Computed values

Y₂PtO₅ (space group P1̄) was studied in the learned potential PET-MAD, at its own relaxed structure and not DFT's, where its V_0 (MLIP-relaxed structure) equals 15.42 Å^3/atom, its E_f (MLIP energies, MLIP-relaxed geometries) equals -2.495 eV atom⁻¹ and its ML-potential decomposition energy (negative if stable, all structures relaxed with the same potential) equals 278 meV atom⁻¹.

When CuNb2O6 (Pbcn) is measured, the volume is 11.26 Å³/atom (diffraction). CuNb₂O₆ (space group P222) was studied in the learned potential PET-MAD, at its own relaxed structure and not DFT's, where its V_0 (MLIP-relaxed structure) equals 11.84 Å^3/atom, its E_f (MLIP energies, MLIP-relaxed geometries) equals -2.365 eV atom⁻¹ and its ML-potential decomposition energy (negative if stable, all structures relaxed with the same potential) equals 35 meV atom⁻¹.

Ba₂SrO₃ (space group Immm) was studied in the learned potential PET-MAD, at its own relaxed structure and not DFT's, where its V_0 (MLIP-relaxed structure) equals 19.87 Å^3/atom, its E_f (MLIP energies, MLIP-relaxed geometries) equals -2.842 eV atom⁻¹ and its ML-potential decomposition energy (negative if stable, all structures relaxed with the same potential) equals 18 meV atom⁻¹.

La₃Si₄ (space group P4̄m2) was studied in the learned potential PET-MAD, at its own relaxed structure and not DFT's, where its V_0 (MLIP-relaxed structure) equals 23.76 Å^3/atom, its E_f (MLIP energies, MLIP-relaxed geometries) equals -0.768 eV atom⁻¹ and its ML-potential decomposition energy (negative if stable, all structures relaxed with the same potential) equals 18 meV atom⁻¹.

Measurements on Cu3Si (phase not stated) find a formation enthalpy of -13.6 kJ/mol. Within the learned potential PET-MAD, at its own relaxed structure and not DFT's, Cu₃Si (space group Cmcm) is found to have a V_0 (MLIP-relaxed structure) of 11.79 Å^3/atom, an E_f (MLIP energies, MLIP-relaxed geometries) of -0.047 eV atom⁻¹ and a ML-potential decomposition energy (negative if stable, all structures relaxed with the same potential) of 31 meV atom⁻¹.

Pd₂B₃ (space group Pmn2₁) was studied in the learned potential PET-MAD, at its own relaxed structure and not DFT's, where its V_0 (MLIP-relaxed structure) equals 10.14 Å^3/atom, its E_f (MLIP energies, MLIP-relaxed geometries) equals -0.003 eV atom⁻¹ and its ML-potential decomposition energy (negative if stable, all structures relaxed with the same potential) equals 164 meV atom⁻¹.

Ag₃Ga (space group I4/mmm) was studied in the learned potential PET-MAD, at its own relaxed structure and not DFT's, where its V_0 (MLIP-relaxed structure) equals 17.02 Å^3/atom, its E_f (MLIP energies, MLIP-relaxed geometries) equals 0.023 eV atom⁻¹ and its ML-potential decomposition energy (negative if stable, all structures relaxed with the same potential) equals 30 meV atom⁻¹.

Experimentally, SiS2 (I-42d) has a volume of 21.34 Å³/atom (diffraction). Experimentally, SiS2 (Ibam) has a formation enthalpy of -250.6 kJ/mol (298 K). Within the learned potential PET-MAD, at its own relaxed structure and not DFT's, SiS₂ (space group Cmmm) is found to have a V_0 (MLIP-relaxed structure) of 24.38 Å^3/atom, an E_f (MLIP energies, MLIP-relaxed geometries) of -0.712 eV atom⁻¹ and a ML-potential decomposition energy (negative if stable, all structures relaxed with the same potential) of 47 meV atom⁻¹.

Within the learned potential PET-MAD, at its own relaxed structure and not DFT's, ZnSbAs (space group P4₁2₁2) is found to have a V_0 (MLIP-relaxed structure) of 27.21 Å^3/atom, an E_f (MLIP energies, MLIP-relaxed geometries) of -0.144 eV atom⁻¹ and a ML-potential decomposition energy (negative if stable, all structures relaxed with the same potential) of 11 meV atom⁻¹.

Within the learned potential PET-MAD, at its own relaxed structure and not DFT's, LaBiZnO4 (space group P21/c) is found to have a V_0 (MLIP-relaxed structure) of 16.16 Å^3/atom, an E_f (MLIP energies, MLIP-relaxed geometries) of -2.227 eV atom⁻¹ and a ML-potential decomposition energy (negative if stable, all structures relaxed with the same potential) of 66 meV atom⁻¹.

Within the learned potential PET-MAD, at its own relaxed structure and not DFT's, zinc-blende CuC is found to have a V_0 (MLIP-relaxed structure) of 11.11 Å^3/atom, an E_f (MLIP energies, MLIP-relaxed geometries) of 1.656 eV atom⁻¹ and a ML-potential decomposition energy (negative if stable, all structures relaxed with the same potential) of 1656 meV atom⁻¹.

Ba₂Y₂S₅ (space group Cmc2₁) was studied in the learned potential PET-MAD, at its own relaxed structure and not DFT's, where its V_0 (MLIP-relaxed structure) equals 29.53 Å^3/atom, its E_f (MLIP energies, MLIP-relaxed geometries) equals -2.349 eV atom⁻¹ and its ML-potential decomposition energy (negative if stable, all structures relaxed with the same potential) equals 149 meV atom⁻¹.

Within the learned potential PET-OMATPES, at its own relaxed structure and not DFT's, FeGeBO₅ (space group Pnma) is found to have a V_0 (MLIP-relaxed structure) of 9.59 Å^3/atom, an E_f (MLIP energies, MLIP-relaxed geometries) of -1.921 eV atom⁻¹ and a ML-potential decomposition energy (negative if stable, all structures relaxed with the same potential) of 50 meV atom⁻¹.

Ti₂Mo₄In (space group I4/mmm) was studied in the learned potential PET-MAD, at its own relaxed structure and not DFT's, where its V_0 (MLIP-relaxed structure) equals 16.65 Å^3/atom, its E_f (MLIP energies, MLIP-relaxed geometries) equals -0.137 eV atom⁻¹ and its ML-potential decomposition energy (negative if stable, all structures relaxed with the same potential) equals 56 meV atom⁻¹.

Ti₅Zn₅Sn₈ (space group P3) was studied in the learned potential PET-MAD, at its own relaxed structure and not DFT's, where its V_0 (MLIP-relaxed structure) equals 22.83 Å^3/atom, its E_f (MLIP energies, MLIP-relaxed geometries) equals -0.095 eV atom⁻¹ and its ML-potential decomposition energy (negative if stable, all structures relaxed with the same potential) equals 149 meV atom⁻¹.

LaHfSbO₅ (space group P2₁/c) was studied in the learned potential PET-MAD, at its own relaxed structure and not DFT's, where its V_0 (MLIP-relaxed structure) equals 15.16 Å^3/atom, its E_f (MLIP energies, MLIP-relaxed geometries) equals -2.938 eV atom⁻¹ and its ML-potential decomposition energy (negative if stable, all structures relaxed with the same potential) equals 158 meV atom⁻¹.

Ta₄Sn (space group R3̄m) was studied in the learned potential PET-MAD, at its own relaxed structure and not DFT's, where its V_0 (MLIP-relaxed structure) equals 18.57 Å^3/atom, its E_f (MLIP energies, MLIP-relaxed geometries) equals 0.013 eV atom⁻¹ and its ML-potential decomposition energy (negative if stable, all structures relaxed with the same potential) equals 82 meV atom⁻¹.

Au₂Mo₃O₁₂ (space group I4̄) was studied in the learned potential PET-MAD, at its own relaxed structure and not DFT's, where its V_0 (MLIP-relaxed structure) equals 16.75 Å^3/atom, its E_f (MLIP energies, MLIP-relaxed geometries) equals -1.305 eV atom⁻¹ and its ML-potential decomposition energy (negative if stable, all structures relaxed with the same potential) equals 187 meV atom⁻¹.

Within the learned potential PET-MAD, at its own relaxed structure and not DFT's, Pd₅Te₄ (space group P2₁/c) is found to have a V_0 (MLIP-relaxed structure) of 22.65 Å^3/atom, an E_f (MLIP energies, MLIP-relaxed geometries) of -0.271 eV atom⁻¹ and a ML-potential decomposition energy (negative if stable, all structures relaxed with the same potential) of 128 meV atom⁻¹.

Within the learned potential PET-OMATPES, at its own relaxed structure and not DFT's, CaSc₅V₃ (space group P2₁/m) is found to have a V_0 (MLIP-relaxed structure) of 22.73 Å^3/atom, an E_f (MLIP energies, MLIP-relaxed geometries) of 0.085 eV atom⁻¹ and a ML-potential decomposition energy (negative if stable, all structures relaxed with the same potential) of 85 meV atom⁻¹.

CoAgSnGe₂ (space group P1) was studied in the learned potential PET-OMATPES, at its own relaxed structure and not DFT's, where its V_0 (MLIP-relaxed structure) equals 20.17 Å^3/atom, its E_f (MLIP energies, MLIP-relaxed geometries) equals 0.042 eV atom⁻¹ and its ML-potential decomposition energy (negative if stable, all structures relaxed with the same potential) equals 84 meV atom⁻¹.

Within the learned potential PET-OMATPES, at its own relaxed structure and not DFT's, Zn₃CrN₃ (space group P6₃/mmc) is found to have a V_0 (MLIP-relaxed structure) of 10.86 Å^3/atom, an E_f (MLIP energies, MLIP-relaxed geometries) of -0.175 eV atom⁻¹ and a ML-potential decomposition energy (negative if stable, all structures relaxed with the same potential) of 119 meV atom⁻¹.

In the lab, As2O3 (P21/c) shows a volume of 16.56 Å³/atom (diffraction) and a formation enthalpy of -664 kJ/mol (monoclinic, 298.15 K). claudetite As₂O₃ (space group P2₁/c) was studied in the learned potential PET-MAD, at its own relaxed structure and not DFT's, where its V_0 (MLIP-relaxed structure) equals 17.81 Å^3/atom, its E_f (MLIP energies, MLIP-relaxed geometries) equals -1.245 eV atom⁻¹ and its ML-potential decomposition energy (negative if stable, all structures relaxed with the same potential) equals 13 meV atom⁻¹.

Measurements on AgAl (R-3m) find a volume of 17.18 Å³/atom (diffraction). AgAl (space group Pmma) was studied in the learned potential PET-MAD, at its own relaxed structure and not DFT's, where its V_0 (MLIP-relaxed structure) equals 16.34 Å^3/atom, its E_f (MLIP energies, MLIP-relaxed geometries) equals 0.015 eV atom⁻¹ and its ML-potential decomposition energy (negative if stable, all structures relaxed with the same potential) equals 61 meV atom⁻¹.

MnGe₃ (space group Cmcm) was studied in the learned potential PET-OMATPES, at its own relaxed structure and not DFT's, where its V_0 (MLIP-relaxed structure) equals 21.47 Å^3/atom, its E_f (MLIP energies, MLIP-relaxed geometries) equals 0.117 eV atom⁻¹ and its ML-potential decomposition energy (negative if stable, all structures relaxed with the same potential) equals 235 meV atom⁻¹.

Experimentally, La2O3 (Ia-3) has a volume of 18.62 Å³/atom (diffraction). Experimentally, La2O3 (P-3m1) has a formation enthalpy of -1800 kJ/mol, or -3.7 eV/atom (298 K). Within the learned potential PET-MAD, at its own relaxed structure and not DFT's, La₂O₃ (space group P4₂/nmc) is found to have a V_0 (MLIP-relaxed structure) of 18.24 Å^3/atom, an E_f (MLIP energies, MLIP-relaxed geometries) of -3.613 eV atom⁻¹ and a ML-potential decomposition energy (negative if stable, all structures relaxed with the same potential) of 75 meV atom⁻¹.

Ge₂MoN₄ (space group P6₃/mmc) was studied in the learned potential PET-MAD, at its own relaxed structure and not DFT's, where its V_0 (MLIP-relaxed structure) equals 11.42 Å^3/atom, its E_f (MLIP energies, MLIP-relaxed geometries) equals -0.332 eV atom⁻¹ and its ML-potential decomposition energy (negative if stable, all structures relaxed with the same potential) equals -50 meV atom⁻¹.

Within the learned potential PET-MAD, at its own relaxed structure and not DFT's, CaCu₄O₃ (space group P4̄m2) is found to have a V_0 (MLIP-relaxed structure) of 18.28 Å^3/atom, an E_f (MLIP energies, MLIP-relaxed geometries) of -0.933 eV atom⁻¹ and a ML-potential decomposition energy (negative if stable, all structures relaxed with the same potential) of 261 meV atom⁻¹.

Within the learned potential PET-MAD, at its own relaxed structure and not DFT's, W21Ge16 (space group P-1) is found to have a V_0 (MLIP-relaxed structure) of 18.79 Å^3/atom, an E_f (MLIP energies, MLIP-relaxed geometries) of 0.140 eV atom⁻¹ and a ML-potential decomposition energy (negative if stable, all structures relaxed with the same potential) of 140 meV atom⁻¹.

Within the learned potential PET-MAD, at its own relaxed structure and not DFT's, Zr₂S₅ (space group P4₂/nmc) is found to have a V_0 (MLIP-relaxed structure) of 17.66 Å^3/atom, an E_f (MLIP energies, MLIP-relaxed geometries) of -1.309 eV atom⁻¹ and a ML-potential decomposition energy (negative if stable, all structures relaxed with the same potential) of 271 meV atom⁻¹.

AlCrSe₃ (space group Cmc2₁) was studied in the learned potential PET-OMATPES, at its own relaxed structure and not DFT's, where its V_0 (MLIP-relaxed structure) equals 23.21 Å^3/atom, its E_f (MLIP energies, MLIP-relaxed geometries) equals -0.982 eV atom⁻¹ and its ML-potential decomposition energy (negative if stable, all structures relaxed with the same potential) equals 24 meV atom⁻¹.

Experiment gives HfF4 (C2/c) a volume of 11.89 Å³/atom (diffraction). Experiment gives HfF4 (monoclinic, C2/c) a formation enthalpy of -461.4 kcal/mol (298 K). Within the learned potential PET-MAD, at its own relaxed structure and not DFT's, HfF₄ (space group I4/mmm) is found to have a V_0 (MLIP-relaxed structure) of 13.27 Å^3/atom, an E_f (MLIP energies, MLIP-relaxed geometries) of -3.945 eV atom⁻¹ and a ML-potential decomposition energy (negative if stable, all structures relaxed with the same potential) of 138 meV atom⁻¹.